Benchmark for Cs3In2Cl9 (R-3c)

Volume. Calculations give 32.98 Å³/atom with hybrid DFT (HSE06) and 29.65 Å³/atom with r²SCAN+rVV10. Experiment gives 30.47 Å³/atom (diffraction).